| formula | symmetry | functional | computed E_g^dir [eV] | experimental value |
|---|---|---|---|---|
| beta-mercury sulfide | F-43m, No. 216 | HSEsol | 0.290 | HgS (F-43m): optical gap = 0.54 eV (film, absorption edge from transmission and reflection) |